Calculated properties

hexagonal rhenium diboride [P63/mmc] was studied in optB88-vdW, where its longitudinal elastic wave velocity equals 7.41 km s⁻¹, its transverse acoustic velocity equals 4.61 km s⁻¹ and its Debye characteristic temperature equals 717 K. Experimentally, ReB2 (P63/mmc) has a Debye temperature of 731 K (hexagonal ReB2 type, 295 K, from elastic constants, resonant ultrasound spectroscopy).